AgSbSe [Pnma] (+0.8% uniaxial strain parallel to [001]) was studied in B3LYP (remark: doubtful: the run may have ended in a false, metastable or unconverged electronic or spin state), where its calculated electronic band gap equals 0.26 eV. the molybdenum platinum selenide MoPt$_4$Se$_{10}$ [C2/m] was studied in rev-vdW-DF2, where its volume per atom equals 21.0 Å3/atom. Within DFT (PBEsol), NbN [I41md] is found to have a c$_{33}$ of 654.8 GPa, a c$_{44}$ of 227.8 GPa, a VRH Poisson's ratio of 0.204, a speed of sound (longitudinal, polycrystalline) of 8.982 km s⁻¹, a S-wave velocity of the polycrystalline material of 5.477 km s⁻¹ and a θ$_D$ from elastic constants of 818.5 K. Experimentally, NbN (hexagonal epsilon-NbN, P63/mmc) has a Poisson's ratio of 0.272 (ceramic, 300 K, ultrasonic interferometry), a longitudinal speed of sound of 8.77 km/s (ceramic, 300 K, ultrasonic interferometry), a transverse speed of sound of 4.91 km/s (ceramic, 300 K, ultrasonic interferometry) and a Debye temperature of 738 K (ceramic, 300 K, from elastic constants, ultrasonic interferometry). Within r2SCAN meta-GGA, VRu2Ga [P42/mmc] is found to have a density of 9.998 g/cm³, an avg. NN distance r$_{NN}$ of 2.579 angstrom, a length of lattice vector a of 5.996 angstrom and a lattice constant c of 5.964 angstrom. Within EV93, Al$_5$RuCuCo$_2$Pt [Cm] (+3% uniaxial strain parallel to [010]) is found to have a mean density of states in a window of roughly ±0.2 eV centred on E$_F$ of 0.635 states/eV per atom. AgF$_2$H [R-3m] (biaxial ε$_∥$ = +1%, (0001) plane) was studied in DFT (PBEsol), where its effective mass of electrons equals 0.55 m_e. Within HSE06 hybrid DFT, CsCl-type InP is found to have a calculated electronic band gap of 0.00 eV. Experimentally, InP (zincblende, F-43m) has a band gap of 1.34 eV (298 K, direct). Within r2SCAN meta-GGA, the magnesium cadmium zinc telluride MgCdZn$_4$Te$_6$ [Cm] is found to have an effective mass of electrons of 0.13 m_e. Within CHGNet 0.3.0 (machine-learned potential), NaNCO [R3m] (8 GPa) is found to have a frequency of the lowest Γ-point optical mode (negative values denote imaginary frequencies) of 162.2 cm⁻¹. the indium copper titanium chloride InCuTiCl$_6$ [P312] was studied in vdW-DF-C09 (remark: doubtful: it includes the strain energy of another functional's geometry), where its E$_{form}$ equals -1.40 eV atom⁻¹. Within r2SCAN meta-GGA, Ti4CrC2N3 [I4mm] (remark: not the ground state) is found to have a net magnetization of 0.22 μB per atom. Within DFT (PBEsol), CoIrNiAl [Pmmm] is found to have a net magnetization of 0.36 μB per atom. ScCu$_5$Au$_4$ intermetallic [C2/m] was studied in SevenNet-0 (machine-learned potential), where its E$_{form}$ equals -0.19 eV atom⁻¹. NiAs-type SnIr (12 GPa) was studied in DFT (PBEsol), where its calculated electronic band gap equals 0.00 eV. Cd2Be3Te5 [I-4m2] was studied in r2SCAN meta-GGA, where its volume per atom equals 27.3 Å3/atom. Within DFT (PBEsol), the strontium nickel phosphide SrNi$_2$P$_2$ [I4/mmm] (biaxial ε$_∥$ = +2.4%, (110) plane) is found to have a mean density of states in a window of roughly ±0.2 eV centred on E$_F$ of 0.624 states/eV per atom, a strain energy E$_s$ of 4.934 meV atom⁻¹ and a mean in-plane normal stress in the tension-positive convention of 2.106 GPa. SnPb$_3$S$_2$Se$_2$ [Pmm2] (+1.5% uniaxial deformation along [100], cell otherwise fixed) was studied in DFT-LDA, where its calculated electronic band gap equals 0.00 eV. Fe$_3$Ni$_2$ intermetallic [P-3m1] was studied in RPA@PBEsol (remark: doubtful: it includes the strain energy of another functional's geometry), where its E$_{form}$ equals 0.26 eV atom⁻¹. the barium strontium yttrium oxide BaSrY$_2$O$_5$ [P-1] (P-1 chemical order, 100% hetero-pairs) was studied in DFT (PBEsol), where its volume per atom equals 16.3 Å3/atom. Within PET-MAD-S 1.6 (machine-learned potential), Nb$_5$Pb intermetallic [Cmmm] (remark: without LO-TO splitting) is found to have a top zone-centre optical mode of 225 cm⁻¹. IrRhNiAg intermetallic [Cmm2] was studied in DFT (PBEsol), where its net magnetization equals 0.29 μB per atom. Within r2SCAN-L, Mo4GaGeC2 [P-6m2] is found to have an E$_{form}$ of -0.11 eV atom⁻¹. YInOSe2 [P4/nmm] was studied in DFT (PBEsol), where its volume per atom equals 20.7 Å3/atom. 2H-CuAlO2 [P63/mmc] (+2.4% uniaxial strain along [11-20]) was studied in HSE06 hybrid DFT, where its volume per atom equals 10.1 Å3/atom. When unstrained CuAlO2 (P63/mmc) is measured, the volume is 9.99 Å³/atom (diffraction).